Calculated properties

[CHGNet 0.3.0 (machine-learned potential)] Al3CuLiNiY3 in P-62c, (0001) biaxial strain, ε = +2.4%: cell volume per atom = 19.8 Å³/atom
[PBEsol+SOC] PtFe3 in P2/m: net spin moment = 2.10 μB per atom [measured: PtFe3 (Cu3Au type, Pm-3m): saturation moment per atom 2.24 μB (0 K, ordered state)]
[rVV10] Nb2LiNaS4 in P-3m1: cell volume per atom = 17.2 Å³/atom
[r2SCAN] AuIrBa2 in R3m: cell volume per atom = 38.8 Å³/atom
[PBEsol] ferroelectric lithium tantalate: calculated smallest valence-to-conduction band gap at the same k-point = 3.725 eV [measured: smallest direct gap 4.9 eV (298 K)]
[HSE06] Ta3Si5C8 in P3m1: DOS within ~0.4 eV of E_F = 0.203 states/eV per atom
[HSE06] NiCoMn5 in R3m, (0001) biaxial strain, ε = -1%: cell volume per atom = 10.1 Å³/atom
[HSE06] PbRb2Br2I2 in I4/mmm: calculated smallest valence-to-conduction band gap at the same k-point = 2.750 eV, harmonic average of the effective mass of holes over crystal directions = 0.339 m_0
[PBEsol+D3(BJ)] CZTSe in I-42m, sheared by +2.25% between the [110] and [001] axes: calculated bandgap = 0.00 eV [measured: unstrained Cu2ZnSnSe4 (tetragonal (kesterite or stannite), I-4): band gap 0.93 eV (300 K, spectroscopic ellipsometry)]
[r2SCAN+rVV10] MoZrTi2Se8 in C2/m, (100) biaxial strain, ε = +3%: largest Se–ligand distance in the first coordination shell = 2.684 Å, out-of-plane strain ε_⊥ for the (100) orientation = -2.773 %
[PBEsol] Cs2H2SSe in P-1, P-1 site ordering, fraction of unlike pairs = 100%: ΔH_f = -0.76 eV per atom
[r2SCAN+rVV10] CdS in P3m1, on the lattice of HgS: harmonic average of the effective mass of holes over crystal directions = 0.365 m_0 [measured: unstrained CdS (wurtzite, zincblende): hole mass 0.8 m_e (300 K)]
[PBEsol] tantalum phosphide in Cmcm, (001) biaxial strain, ε = -1%: reflectance at 589 nm = 53.73 %, RI at 589 nm = 3.578, extinction coefficient at 589 nm = 3.158, RI at 193 nm = 2.355, extinction coefficient at 193 nm = 2.583
[MACE-MPA-0 (machine-learned potential)] hexagonal lanthanum oxysulfide: cell volume per atom = 19.9 Å³/atom [measured: volume 19.70 Å³/atom (diffraction)]
[r2SCAN+D3(BJ)] 1T'-TaTe2 in C2/m, at 4.5 GPa: a = 14.22 Å, cell parameter along the b axis = 3.591 Å, lattice parameter c = 9.104 Å, crystallographic density D_x = 9.917 g cm⁻³, mean nearest-neighbor separation = 2.714 Å, min. Ta–1NN distance = 2.646 Å [measured: TaTe2 (C2/m): a = 14.76, b = 3.63, c = 9.32 Å (X-ray diffraction at room temperature, on the paper's own axes); TaTe2 (C2/m) at ambient pressure: density 9.4 g/cm³]
[PBEsol] wurtzite MgSe in P63mc, -2.25% uniaxial strain along [1-100], other dimensions held: E_strain = 2.979 meV per atom, uniaxial normal stress (compression negative) = -1.579 GPa
[r2SCAN] Mn4GeC2As in P-6m2: DOS within ~0.2 eV of E_F = 0.485 states/eV per atom, spin polarisation in the vicinity of the Fermi level = 1.28 %, largest atomic spin magnetic moment = 2.451 μB
[PET-MAD-S 1.6 (machine-learned potential)] Ga2In3P2Sb3 in C2: Debye characteristic temperature from elastic data = 250.5 K
[HSE06] Cu3Se2 in R32: ΔH_f = -0.19 eV per atom [measured: Cu3Se2 (P-421m): formation enthalpy -96.8 kJ/mol (298.15 K, mean of direct synthesis calorimetry and electrochemical cell results)]
[r2SCAN] CoFe5MnGe in P2/m, (100) biaxial strain, ε = +2% (remark: doubtful: the average over energy may be far from the value at the Fermi level itself, and can even change the other way): DOS within ~0.4 eV of E_F = 0.625 states/eV per atom
[r2SCAN] Cd3SeTe2 in P-3m1: DOS within ~0.2 eV of E_F = 0.299 states/eV per atom, G_H = 25.63 GPa, VRH-averaged elastic modulus E = 67.04 GPa, ν_VRH = 0.308, longitudinal sound velocity v_l (polycrystalline) = 3.628 km/s, S-wave velocity of the polycrystalline material = 1.911 km/s
[HSE06+D3(BJ)] C6H12N2S4 in P-1, at 4 GPa: CBM effective mass = 0.46 m_0
[r2SCAN] Sn3Gd in P4/mmm, -1.5% uniaxial strain parallel to [110]: net spin moment = 0.00 μB per atom
[LDA] TeO3 in R-3c: calculated bandgap = 1.50 eV [measured: band gap 3.25 eV (VF3-type rhombohedral (phase I, beta-TeO3), powder)]
[r2SCAN] TaTi3C3 in Cmcm, (010) biaxial strain, ε = -0.8%: a = 8.642 Å, cell parameter along the b axis = 8.674 Å, lattice parameter c = 4.292 Å, crystallographic density D_x = 7.444 g cm⁻³, mean nearest-neighbor separation = 2.114 Å, min. Ta–1NN distance = 2.157 Å
[HSE06] Al2Li3La in P6/mmm, +1% uniaxial strain parallel to [11-20] (remark: doubtful: the cells may differ in a second way, such as a distortion that only some of them made, so their differences needn't come from the stated change): DOS within ~0.2 eV of E_F = 0.512 states/eV per atom
[HSE06] C18H19I2FeN6O3S2 in Cc: net spin moment = 0.10 μB per atom
[LDA] C12H12I4CuN2 in P-1 (remark: doubtful: a missing or small moment may come from starting with too little spin, or none): calculated bandgap = 0.00 eV
[PBEsol] Lu2NbVO8 in I-4m2: cell volume per atom = 13.2 Å³/atom
[HSE06+D3] tungsten diselenide in P-6m2 (remark: doubtful): harmonic average of the effective mass of holes over crystal directions = 0.555 m_0 [measured: WSe2 (1H monolayer, P63/mmc): hole mass 0.4 m_e (monolayer, doped, scanning SET compressibility)]
[LDA] Mn2C in Pnnm, uudd state: DOS within ~0.4 eV of E_F = 1.279 states/eV per atom, largest atomic spin magnetic moment = 0.000 μB
[r2SCAN+D3(BJ)-ATM] C14H12Br4 in P-1, at 0.5 GPa: harmonic average of the effective mass of holes over crystal directions = 1.665 m_0